PBE+D3 predicts that the strontium silver silicide SrAg$_2$Si$_2$ [#139] (+3% biaxial strain in the (001) plane) has a volume of 21 Å³/atom. Experimentally, unstrained SrAg2Si2 (I4/mmm) has a volume of 20.11 Å³/atom (diffraction). DFT (PBE) gives the tin tungsten oxide SnWO$_5$ [#31] a m$_e$* of 0.73 m0. DFT (PBE) predicts that LaTi2TaO8 [I-4m2] has a total (electronic + ionic) dielectric constant of 25. PET-OMAD-S (machine-learned potential) gives Ta2Al3C4 [P63/mmc] an elastic stiffness constant C$_{44}$ of 169.4 GPa, a Poisson's ratio (Voigt–Reuss–Hill average) of 0.223, a polycrystalline P-wave velocity of 7.048 km/s, a polycrystalline transverse sound velocity of 4.211 km/s and a Debye temperature from elastic constants of 623.4 K. DFT (PBE) predicts that simple cubic Bi [Pm-3m] has a density of 9.848 g cm⁻³, a mean nearest-neighbour distance of 3.278 Å, a cell length a of 3.278 Å and a Bi-site bond length averaged over the 6 nearest neighbours of 3.278 Å. Experiment gives Bi (native bismuth, R-3m) a density of 9.8 g/cm³. LDA+SOC gives an isolated sheet of bismuth sulphide a computed lowest direct bandgap of 1.111 eV. revPBE+D3(BJ) predicts that Mg3Cu3As4 [P-43m] (+1% biaxial strain in the (001) plane) has a density of states N(E) averaged over approximately E$_F$ ± 0.2 eV of 0.510 states/eV per atom. MACE-MPA-0+D3(BJ) (machine-learned potential) predicts that an isolated sheet of Bi$_3$SbSe$_6$ (-1% uniaxial strain in its plane, at right angles to a shortest lattice vector) has an E$_{strained}$ − E$_{unstrained}$ of 0.413 meV per atom and an in-plane uniaxial stress (+ tensile, − compressive) of -0.447 N/m. rev-vdW-DF2 predicts that InBN$_2$ [#155] (at 12 GPa) has a volume of 11 Å³/atom. PBE+D3(BJ) gives InS [P63/mmc] (started as P63/mmc) a ΔE$_f$ of -0.6 eV per atom. Experiment gives InS (Pnnm) a formation enthalpy of -133.9 kJ/mol (298 K). r2SCAN meta-GGA gives a sheet of TiSnS4 a valence band maximum below the vacuum level of 6.6 eV. DFT-LDA predicts that the titanium molybdenum telluride TiMo$_3$Te$_8$ [#187] has a volume of 25 Å³/atom. rev-vdW-DF2 predicts that IrOTe [#156] has a ΔE$_f$ of -0.1 eV per atom. DFT (PBEsol) predicts that ordered Ge$_{0.5}$Si$_{0.5}$O$_2$ [#3] (remark: doubtful) has a hole conductivity effective mass (directional harmonic mean) of 5.138 m0. DFT (PBEsol) gives the potassium sodium copper arsenide K$_3$Na$_3$Cu$_6$As$_4$ [#8] (-2.25% biaxial strain in the (001) plane, other dimensions held) a mean nearest-neighbour distance of 2.653 Å, a d$_{min}$(Na–first shell) of 3.049 Å and a longest Na–neighbour distance in the first coordination sphere of 3.730 Å. LAK gives the Ag-In-Sn compound Ag$_3$In$_2$Sn [#123] (+2.25% uniaxial strain along [100]) a computed energy gap of 0.0 eV.